Calculated properties

formula; space group; case; functional; remark; result; measured
K2GaScO4; P2/m; -; r²SCAN; -; electron effective mass 0.40 electron masses; -
Zn5HgO6; C2/m; -; r²SCAN; -; formation energy -1.25 eV per atom; -
MgS2; Pa-3; -2% biaxial strain parallel to (001); vdW-DF3-opt2; -; "energy relative to the unstrained cell 6.832 meV/atom; mean in-plane stress, positive in tension -3.003 GPa"; -
half-Heusler MgPtSb; -; +1% biaxial strain parallel to (110); LAK; -; volume 21.5 Å³ per atom; -
1T-titanium diselenide; -; [1-100] axis strained uniaxially by -1.2%; HSE12s; -; calculated band gap 0.00 eV; unstrained TiSe2 (1T, normal state (1x1x1), P-3m1): band gap = 0.08 eV (300 K, ARPES)
Hf2Zr2C; P-3m1; -; WC; -; density of states within about 0.2 eV of the Fermi level 0.704 states/eV per atom; -
Ti6AgAu; Pm-3; -; r2SCAN-L; -; "density of states within about 0.4 eV of the Fermi level 1.193 states/eV per atom; energy of mixing from Ti3Au and Ti3Ag in the Pm-3n structure 1.576 meV/atom"; -
PtIn2; Fm-3m; -; r²SCAN; -; "lattice constant a 6.406 Å; density 10.73 g/cm³; mean distance to the nearest neighbour 2.774 Å"; a = 6.37 Å (polycrystal, Guinier powder XRD), density = 10.94 g/cm³ (damiaoite)
Sc2TaRu3Si3; Amm2; -; r²SCAN; -; "density 8.040 g/cm³; mean distance to the nearest neighbour 2.527 Å; lattice constant a 3.513 Å; lattice constant b 11.50 Å; lattice constant c 6.731 Å; mean distance from the Ta site to its 11 nearest neighbours 2.807 Å"; -
RbCdAs; P4/nmm; cell parameters taken from KCdAs; HSE06; -; calculated band gap 1.12 eV; -
ordered Mg0.75Zn0.25O; P3m1; -; LMBJ; -; calculated smallest direct gap 4.071 eV; -
IrPdCuGa; F-43m; at 10 GPa; HSE06; -; calculated band gap 0.00 eV; -
YZrP2; R-3m; -; LDA; -; formation energy -1.62 eV per atom; -
MgZnSeS; P1; -; HSE06; -; "density 3.714 g/cm³; mean distance to the nearest neighbour 2.411 Å; lattice constant a 3.864 Å; lattice constant b 6.245 Å; lattice constant c 7.664 Å; mean distance from the Zn site to its 4 nearest neighbours 2.445 Å"; -
ordered Ga0.75Al0.25Sb0.25As0.75; Pmm2; -; AM05; -; calculated smallest direct gap 0.275 eV; -
ZrCo2As2; I4/mmm; on the lattice of ZrCo2P2; MACE-MPA-0 (machine-learned potential); without LO-TO splitting; highest zone-center phonon 393 cm⁻¹; -
sodium nickel oxide (NaNiO2); P2_1/c; sheared by +3% between the [100] and [010] axes; r²SCAN; without LO-TO splitting; highest zone-center phonon 585 cm⁻¹; -
WRu5Al4; P4/mmm; -; HSE06; -; bulk modulus 233 GPa; -
Mg2CdZn3Te6; P3m1; -; HSE06; -; calculated band gap 2.08 eV; -
anticotunnite lithium oxide; -; +2.4% biaxial strain parallel to (001); vdW-DF2; -; "energy relative to the unstrained cell 4.772 meV/atom; mean in-plane stress, positive in tension 3.596 GPa"; -
LaPtIn3; I4mm; -; HISS; -; bulk modulus 80 GPa; -
titanium monosilicide (TiSi); Cmcm; -; r²SCAN; -; volume 14.8 Å³ per atom; -
Ca2Zn3STe4; R3m; -; GGA-PBEsol; -; electron effective mass 0.13 electron masses; -
rock-salt cadmium sulfide; Fm-3m; -; TM; -; volume 20.0 Å³ per atom; CdS (F-43m): volume = 24.81 Å³/atom (diffraction)
1T-niobium diselenide; P-3m1; -; vdW-DF-C09; -; "density of states within about 0.2 eV of the Fermi level 0.578 states/eV per atom; mean Fermi velocity 4.836 10⁵ m/s"; -
CsMg2GaSe4; I-42m; -; TM; -; calculated smallest direct gap 1.484 eV; -
PrIrSi; P4/nmm; -; HSE06; -; magnetic moment 0.72 μB per atom; -
ordered MoS0.5Se0.5Te; Pm; cell parameters taken from Ti2SSeTe2; MS-B86bl; -; calculated band gap 0.00 eV; -
SiGe3O8; P1; -; GGA-PBEsol; -; "highest zone-centre vibration of the computed cell 1007 cm⁻¹; energy of mixing from SiO2 and GeO2 in the I-4 structure 7.986 meV/atom"; -
ordered ReAs1.5P2.5; P1; -; r²SCAN; -; lowest optical phonon at the zone centre (negative if imaginary) 115.2 cm⁻¹; -
Sr2CdBi2; Cmc2_1; -; GGA-PBEsol; -; formation energy -0.74 eV per atom; -
Rb2CdF2I2; I4/mmm; -1% biaxial strain parallel to (001); GGA-PBEsol; -; volume 27.6 Å³ per atom; -